DFT results

At the LDA level, monoclinic BiSe in #14 shows an E$_f$ of -0.13 eV per atom. As measured, BiSe (P-3m1) has a formation enthalpy of -46.1 kJ/mol (298.15 K).
At the r2SCAN level, a two-dimensional crystal of TiSe$_2$ shows a density of states within about 0.2 eV of the Fermi energy of 0.205 states/eV per atom.
According to LDA, CsCl-type MgSc (+1% uniaxial strain parallel to [110]) has a density of states within about 0.2 eV of the Fermi energy of 1.270 states/eV per atom, a ⟨v$_F$⟩ of 2.850 10⁵ m/s, a strain energy per atom of 0.372 meV atom⁻¹ and a uniaxial stress (+ tensile, − compressive) of 0.626 GPa.
According to PBE, rhombohedral KNbS$_3$ in #160 (-1.5% uniaxial strain parallel to [0001]) has a lattice constant a of 6.947 Å, a c-axis length of 8.574 Å, a density of 3.172 g/cm^3, an avg. NN distance r$_{NN}$ of 2.507 Å, a distance from sulfur to the closest atom in its first coordination shell of 2.280 Å and a distance from S to its farthest first-shell neighbor of 2.280 Å.
At the GW (G0W0@PBE) level, HfSnO4 in P-4m2 shows a calculated minimum direct band gap of 3.347 eV.
At the rev-vdW-DF2 level, In5Al2N7 in C2 (-1.6% biaxial strain in the (001) plane) shows an effective mass of electrons of 0.09 m_0.
At the PET-OMAD-S (machine-learned potential) level, tetragonal Hf$_2$TiNb$_2$N$_5$ in #107 shows a stiffness matrix element C44 of 104.0 GPa, a ν$_{VRH}$ of 0.270, a polycrystalline P-wave velocity of 6.787 km/s, a polycrystalline shear wave velocity of 3.807 km/s and a θ$_D$ from the mean sound velocity of 572.6 K.
At the LDA level, CuIn in R-3m (at 10 GPa) shows a density of states within about 0.2 eV of the Fermi energy of 0.328 states/eV per atom and a ⟨v$_F$⟩ of 12.15 10⁵ m/s.
At the PBEsol+D3 level, trigonal Mg$_2$ZnO$_3$ in #156 shows a calculated VBM–CBM gap of 1.94 eV.
At the HSE06@PBE level, Ga2AlAs3 in Imm2 (+3% biaxial strain in the (001) plane) shows a calculated VBM–CBM gap of 1.14 eV.
At the GFN1-xTB (tight binding) level, zinc-blende CuCl in #216 (+4.5% uniaxial strain parallel to [110]) (remark: without LO-TO splitting) shows a highest optical phonon frequency at Γ of 219 1/cm. Experimentally, unstrained CuCl (F-43m) has a highest zone-centre phonon of 173 cm⁻¹ (single crystal, 80 K, Raman).
At the PBEsol level, tetragonal PbTiO3 in P4mm (+3.6% biaxial strain in the (100) plane, other dimensions held) shows a lowest ω$_{opt}$(Γ) (< 0 if imaginary) of 79.71 1/cm, a mean clamped-ion dielectric constant of 6.669 and a polarization-averaged long-wavelength refractive index of 2.582. As measured, unstrained PbTiO3 (P4mm) has an electronic permittivity of 6.25 and a refractive index of 2.668 (ceramic, at 633 nm).
At the HSE06@PBE level, a sheet of BiSb3Se2Te4 (+0.5% uniaxial strain along a shortest lattice vector) shows an IP of 5.18 eV.
At the SevenNet-l3i5 (machine-learned potential) level, tetragonal Ge$_2$ZrNbO$_6$ in #123 (remark: without LO-TO splitting) shows a highest optical phonon frequency at Γ of 742 1/cm.
At the PBEsol level, orthorhombic CdTiH$_3$F$_3$ in #47 (-1.2% uniaxial strain parallel to [010]) shows a V/N of 14.8 Å3/atom.
At the PBE level, monoclinic RuV$_2$NbO$_8$ in #8 (+1.5% uniaxial strain parallel to [001]) shows a net magnetic moment μ of 0.09 μB per atom.
According to TPSS, zinc-blende CdTe (-1% equibiaxial strain in (110)) has a strain energy per atom of 1.331 meV atom⁻¹ and an average of the two in-plane principal stresses (tension taken as positive) of -0.594 GPa.
At the EAM (force field) level, fluorite-type Al$_2$Cu (under 10 GPa) (remark: without LO-TO splitting) shows a highest optical phonon frequency at Γ of 273 1/cm.
At the PBEsol level, a two-dimensional crystal of InGaS$_2$ (in-plane ε$_{xx}$ = ε$_{yy}$ = -1%) (remark: doubtful) shows an IP of 6.63 eV.
At the LDA level, monoclinic Sn$_2$HfGeP$_4$ in #8 shows an E$_f$ of 0.00 eV per atom.
At the r2SCAN level, rhombohedral K$_2$ZnC$_2$O$_6$ in #166 shows a calculated VBM–CBM gap of 3.68 eV.
According to PBEsol, monoclinic MgCd$_2$ZnO$_4$ in #6 has a lowest ω$_{opt}$(Γ) (< 0 if imaginary) of 66.73 1/cm.
At the PET-OMAD-S+D3(BJ) (machine-learned potential) level, rhombohedral InGaCdO$_4$ in #160 (+6.75% shear, axes [1$\bar{1}$00] and [11$\bar{2}$0]) shows a strain energy per atom of 7.381 meV atom⁻¹ and a τ of 2.789 GPa.
According to MACE-MPA-0+D3(BJ) (machine-learned potential), monoclinic Ga$_7$AlN$_8$ in #8 has a V/N of 11.3 Å3/atom.
At the SevenNet-l3i5+D3(BJ) (machine-learned potential) level, tetragonal SnMgO$_2$ in #99 shows a V/N of 16.6 Å3/atom.
According to HSE06@PBE, triclinic SnSiGeO$_6$ in #1 (-4.5% equibiaxial strain in (001)) has a calculated VBM–CBM gap of 4.92 eV.
At the PET-OMAD-S (machine-learned potential) level, B2 YRh (uniaxial [001] strain of -2.25%, laterally clamped) shows a lowest ω$_{opt}$(Γ) (< 0 if imaginary) of 153.7 1/cm.
At the HSE06 level, orthorhombic Ca$_2$BiTaO$_6$ in #25 shows a calculated VBM–CBM gap of 2.49 eV.
According to PBEsol, orthorhombic TaTi$_2$PdSi$_4$ in #47 (under 20 GPa) has a lattice constant a of 3.606 Å, a cell length b of 4.057 Å, a c-axis length of 7.101 Å, a density of 7.920 g/cm^3, an avg. NN distance r$_{NN}$ of 2.511 Å and a distance from silicon to the closest atom in its first coordination shell of 2.488 Å.
At the PBEsol level, Ta2Nb3MoC6 in P3m1 (-2% biaxial strain in the (11-20) plane) shows an ε$_{zz}$ (z normal to the (11$\bar{2}$0) plane) of 1.274 %.
At the r²SCAN+rVV10 level, hexagonal Ta$_2$Nb$_2$VMoN$_6$ in #174 shows a density of states within about 0.4 eV of the Fermi energy of 0.332 states/eV per atom.
According to PBE, pyrite-type CdSe$_2$ (-1% equibiaxial strain in (001)) has an effective mass of electrons of 0.42 m_0.